First-principles data

2H-NbTe2 by r2SCAN+rVV10 → volume per atom 27 A^3/atom; vs lab value: NbTe2 (C2/m): volume 26.20 Å³/atom (diffraction)